Calculated properties

Tb2Co14Ga3 (R3m) | DFT-PBE | lattice constant a: 8.383 Å | c: 12.29 Å
NbOBrI, 2D sheet, -0.75% biaxial strain in its plane | LAK | calculated band gap: 1.2 eV
trigonal Te (P3121), -4.5% uniaxial strain along [1-100] | PET-OMat-S+D3(BJ) (machine-learned potential) | mean atomic volume: 32 Å^3/atom [experiment: unstrained Te (P3121): volume 33.99 Å³/atom (diffraction)]
Hg₂Cd (I4/mmm) | DFT-PBE (remark: without LO-TO splitting) | top zone-centre optical mode: 60 cm⁻¹